Calculated properties

Sn3Ge4Si3 (Imm2), ε_biax = +1.5% in the (001) plane, all other strains zero / DFT-HSE06 / calculated smallest valence-to-conduction band gap at the same k-point 0.562 eV / E_strain 6.116 meV per atom / mean in-plane stress σ_∥ (positive = tensile) 2.238 GPa
CuAu3Ag2In4Sn2 (Pmm2) / PET-MAD-S 1.6 (machine-learned potential) / bulk modulus B_0 72 GPa
MgSiSbAs (I212121) / TASK / hole effective mass (harmonic mean over directions) 0.273 m_e
C2H8N2 (P21/c), 3 GPa / r²SCAN+D3(BJ) / average volume per atom 5.9 Å3/atom [experiment: C2H8N2 (P21/c) at ambient pressure: volume 7.22 Å³/atom (296 K, diffraction)]
TaTiRu2 (Pmma) / DFT-r2SCAN / average volume per atom 15.4 Å3/atom
SrCoCuZn (R3m) / DFT-HSE06 / ΔH_f -0.08 eV atom⁻¹
Ni5Ag3 (Fmmm), -1.2% axial strain in the [100] direction / PET-OMat-S (machine-learned potential) / E_strain 0.937 meV per atom / applied uniaxial stress (σ > 0 for tension) -1.906 GPa
CGa4Cl6O (R3m), 1 GPa / PBEsol+D3(BJ) / calculated bandgap energy 2.48 eV
BeZnHg3Te5 (Pm) / DFT-PBEsol / average volume per atom 30.7 Å3/atom
TaP (tantalum monophosphide) (I41md), +1% axial strain in the [001] direction / DFT-r2SCAN / mean lateral strain ε_lat -0.251 %
WRu3 (Pm-3m) / LAK / calculated bandgap energy 0.00 eV
Cs2InCl5 (P4/mmm) / r²SCAN+SOC (remark: doubtful) / hole effective mass (harmonic mean over directions) 1.780 m_e
Al5NAs2Sb2 (Cm) / MS-B86bl / density of states within about 0.2 eV of the Fermi energy 0.069 states/eV per atom
Fe2Ni7 (P-62m), +2.4% isotropic strain within the (10-10) plane / PBEsol+DMFT / largest lasting magnetic moment of any d shell in the paramagnetic regime 2.486 Bohr magnetons / max. d-shell μ_inst 2.732 Bohr magnetons
PbMnCdF6 (P312) / WC / calculated bandgap energy 1.40 eV
MgCdS2 (P3m1) / MS1 / effective mass of electrons 0.23 m_e